According to HSE06 hybrid DFT, Mn4GeC2As (space group P-6m2) has a calculated electronic band gap of 0.00 eV.

According to r²SCAN+SOC, VWB4 (space group Pmmm) (uniaxial strain ∥ [100]: +2%, transverse dimensions constant) has an electronic DOS in a window of about ±0.2 eV centered on the Fermi energy of 0.425 states/eV per atom, a strain-induced change in total energy of 6.436 meV atom⁻¹ and an applied uniaxial stress (σ > 0 for tension) of 12.14 GPa.

At the PET-OMat-S (machine-learned potential) level, Ti3Co4Rh (space group R-3m) shows a G_Hill of 49.68 GPa, a VRH-averaged elastic modulus E of 136.5 GPa, an elastic stiffness coefficient c11 of 283.6 GPa, an elastic stiffness coefficient c12 of 158.8 GPa, an elastic stiffness coefficient c13 of 115.6 GPa and an elastic stiffness coefficient c33 of 283.2 GPa.

At the MACE-MPA-0 (machine-learned potential) level, Cd6SSeTe4 (space group P-3m1) shows a lowest zone-center optical phonon frequency (negative if imaginary) of -68.94 cm-1.

At the DFT (PBEsol) level, SrP6 (space group Fddd) shows an average volume per atom of 19.7 Å^3/atom.

When unstrained SrGeP2O8 (C2/c) is measured, the volume is 12.17 Å³/atom (293 K, diffraction). At the r2SCAN meta-GGA level, beta-SrGeP2O8 (+2.4% equibiaxial strain in (001)) shows an average volume per atom of 12.6 Å^3/atom.

At the rigid-ion Morse (force field) level, Zn2SiO4-V (+3% equibiaxial strain in (001)) shows a strain-induced change in total energy of 15.15 meV atom⁻¹ and a mean in-plane stress σ∥ (positive = tensile) of 7.910 GPa.

At the HSE12s level, CaLaIrNi (space group Amm2) shows a calculated electronic band gap of 0.00 eV.

According to r2SCAN meta-GGA, Mg2Ag3Cd3 (space group P-6m2) (uniaxially strained by -1.6% along [1-100]) has an electronic DOS in a window of about ±0.2 eV centered on the Fermi energy of 0.293 states/eV per atom, a strain-induced change in total energy of 1.591 meV atom⁻¹ and an applied uniaxial stress (σ > 0 for tension) of -1.475 GPa.

At the MS-PBEl level, Mg2CdY3Cu3 (space group Amm2) (-2.25% equibiaxial strain in (001)) shows an electronic DOS in a window of about ±0.2 eV centered on the Fermi energy of 0.755 states/eV per atom.

At the mTASK level, LiMgIr4Sn4 (space group Pmm2) (-0.75% equibiaxial strain in (001)) shows an electronic DOS in a window of about ±0.2 eV centered on the Fermi energy of 0.346 states/eV per atom.

At the r2SCAN meta-GGA level, Cs2PbF2Cl4 (space group I4/mmm) shows an average volume per atom of 29.9 Å^3/atom.

At the DFT (PBEsol) level, CaYB2Se6 (space group R-3) shows a formation energy of -0.73 eV atom⁻¹.

According to r2SCAN meta-GGA, PdAu5Ni4 (space group Cmmm) has an electronic DOS in a window of about ±0.2 eV centered on the Fermi energy of 0.952 states/eV per atom, a spin polarization near EF of -66.57 %, a G_Hill of 31.47 GPa, a VRH-averaged elastic modulus E of 88.88 GPa, a maximum local spin moment of 0.711 Bohr magnetons and an isotropic Poisson ratio (VRH) of 0.412.

According to PBEsol+DMFT, Cr3Al2B2 (space group Cmmm) (remark: not the ground state) has a largest screened d-shell local moment in the paramagnetic phase of 2.499 Bohr magnetons and a highest instantaneous on-site magnetic moment of the d electrons of 2.975 Bohr magnetons.

According to PBE0-1/3, Zn3Se2Te (space group I-4m2) has an energy at which optical absorption first reaches 10 per micrometre of 4.326 eV, a reflectance at 589 nm of 17.95 %, a RI at 589 nm of 2.470, an imaginary part of the refractive index at 589 nm of 0.000, a RI at 193 nm of 3.080 and an imaginary part of the refractive index at 193 nm of 1.204.

According to DFT-LDA, ZnMnSi (space group P4/nmm) (remark: not the ground state) has a calculated electronic band gap of 0.00 eV.

At the r2SCAN meta-GGA level, HfTaTi2O8 (space group C2/m) shows an average volume per atom of 11.4 Å^3/atom.

At the HSE06 hybrid DFT level, BaSrCo4O8 (space group P-31m) (remark: not the ground state; doubtful: the run may have ended in a false, metastable or unconverged electronic or spin state) shows a net magnetic moment μ of 0.57 μB/atom.

According to r2SCAN meta-GGA, FePb4 (space group P4/mcc) (remark: doubtful) has a bulk modulus K of 28 GPa.

At the vdW-DF-cx level, Sc2IrCrO8 (space group Cmmm) shows an electronic DOS in a window of about ±0.4 eV centered on the Fermi energy of 0.465 states/eV per atom, a spin polarization near EF of 21.19 % and a maximum local spin moment of 1.423 Bohr magnetons.

According to r2SCAN meta-GGA, HgPbSeTe (space group R3m) has a calculated smallest direct gap of 0.478 eV.

Experimentally, In3Se4 (phase not stated) has an optical gap of 0.55 eV (approximate, self-doped n-type). At the HSE06+D3(BJ) level, In3Se4 (space group R-3m) (uniaxially strained by -1.2% along [1-100]) shows a calculated electronic band gap of 0.00 eV.

At the DFT (PBEsol) level, Pt2Sn3 (space group P21/m) shows an electronic DOS in a window of about ±0.2 eV centered on the Fermi energy of 0.337 states/eV per atom.